First-principles data

* trigonal Ge$_{3}$Si$_{2}$C [#156], neutral silicon on the carbon site, 24 atoms/cell: DFT-r2SCAN mean outward relaxation of the nearest neighbours around the defect 0.261 Å, max. displacement of host atoms 0.284 Å
* rhombohedral Mg$_{2}$GeHfO$_{6}$ [#146], gallium substitutional on hafnium, 1-in-4 replacement: optB86b-vdW (remark: doubtful: it includes the strain energy of another functional's geometry) substitution energy E$_{sub}$ 6.92 eV
* monoclinic CoCuTe$_{4}$ (0 0 1) surface [#14], 9.5 Å slab: DFT-PBEsol mean nearest-neighbour distance 2.513 Å, film thickness (nucleus to nucleus) 8.095 Å, minimum nearest-neighbour distance 2.452 Å
* Sc4AlGaN6 [C2/m], (010) surface, 9.2 Å film: r²SCAN+D3(BJ) ionization energy 3.51 eV
* rhombohedral Pb$_{2}$SSe (11$\bar{2}$0) surface [#166], 6.4 Å slab: DFT (LDA) (remark: doubtful: it includes the strain energy of another functional's geometry) surface energy per unit area 0.72 J/m2
* Li2ClBr [P4/mmm], (110) surface, 21.4 Å film: PBE+D3(BJ) electron affinity 1.34 eV
* tetragonal Ir$_{2}$NiSi$_{6}$ [#139]: DFT-PBEsol a-axis length 3.934 Å, cell parameter along the c axis 16.84 Å, density ρ 7.793 g/cm³, mean nearest-neighbour distance 2.398 Å, minimum nearest-neighbour distance 2.359 Å
* rhombohedral NiO [#166], copper substitutional on nickel, 1-in-14 replacement: PW91 (remark: doubtful: it includes the strain energy of another functional's geometry) substitution energy E$_{sub}$ 0.69 eV
* trigonal GeSe$_{2}$ [#164], ultrathin sheet, 4 layers thick: PBE+D3(BJ) work function Φ 5.54 eV
* AlVTe4 [P2/m]: DFT (LDA) magnetic moment per atom 0.05 μ_B/atom
* tetradymite-type Bi$_{2}$Se$_{2}$Te: PET-OMat-S+D3(BJ) (machine-learned potential) mean atomic volume 30.1 Å³ per atom [observed: volume = 29.43 Å³/atom (diffraction)]
* rhombohedral TiW$_{4}$ (0001) surface [#166], 13.8 Å slab: revPBE work function Φ 3.47 eV
* hexagonal InTe [#194]: PET-OMat-S+D3(BJ) (machine-learned potential) E$_{form}$ -0.29 eV atom⁻¹ [observed: InTe (I4/mcm): formation enthalpy = -17.2 kcal/mol, or -0.373 eV/atom (298 K)]
* LuYO3 [Cm]: DFT-PBEsol G$_{H}$ 62.32 GPa, E$_{Hill}$ 162.5 GPa, max. Γ phonon freq. (computed cell) 623.1 cm-1, Poisson's ratio ν$_{H}$ in the Hill approximation 0.304, longitudinal wave velocity of the polycrystalline aggregate 5.296 km s⁻¹, speed of sound (shear waves, polycrystal) 2.811 km s⁻¹
* monoclinic ZrSnS$_{4}$ [#10], ultrathin sheet, layer count 1: DFT (LDA) electron affinity 6.58 eV
* tetragonal InGa$_{3}$Te$_{4}$ [#121]: MACE-MPA-0 (machine-learned potential) (remark: doubtful: the cell and its end members may not have kept one structure) ΔH$_{mix}$ relative to InTe (I4/mcm) and GaTe (I4/mcm) 31.84 meV/atom